First-principles data

Within GGA-PBEsol, ZrSi5N8 (F-43m) is found to have a theoretical direct gap E_g,dir of 3.420 eV.
hexagonal close-packed nickel was studied in SCAN, where its average DOS within approximately ±0.2 eV of the Fermi level equals 1.073 states/eV per atom, its ⟨v_F⟩ equals 3.619 10⁵ m/s, its spin polarization ratio near the Fermi energy equals -73.73 %, its maximum atom-resolved spin moment equals 0.735 μ_B and its total energy with respect to the face-centered cubic phase equals 40.48 meV per atom. In experiments on Ni (Fm-3m), the ordered moment is 0.62 μB (for Ni, neutron scattering).
MnWO4 (Cmmm) was studied in r²SCAN, where its magnetic moment per atom equals 0.73 μB/atom.
CuMg4O5 (I4/mmm) was studied in GGA-PBEsol, where its density ρ equals 4.292 g cm⁻³, its ⟨d_NN⟩ equals 2.093 Å, its lattice parameter a equals 2.975 Å, its c-axis lattice parameter equals 21.05 Å and its mean distance d_avg of the 6 nearest atoms from the Cu site equals 2.106 Å.
Within GGA-PBE, PtNi3 (Fm-3m) is found to have a density ρ of 12.53 g cm⁻³, a ⟨d_NN⟩ of 2.519 Å, a lattice parameter a of 5.817 Å and a mean distance d_avg of the 8 nearest atoms from the Pt site of 2.519 Å.
Within DFT-LDA, AlGaIn2Sb4 (R3m) (-1% uniaxial deformation along [11-20]) is found to have a cell volume per atom of 30.7 A^3/atom.
Within LAK, Sn3N4 (tin nitride) (I-43d) (remark: doubtful: it includes the strain energy of another functional's geometry) is found to have an energy difference ΔE with respect to the P63/m phase of 35.52 meV per atom.
Within RPBE, hcp Mg (P63/mmc) (at 1 GPa) is found to have a cell volume per atom of 23.0 A^3/atom. As measured, Mg (P63/mmc) at ambient pressure has a volume of 23.24 Å³/atom (diffraction).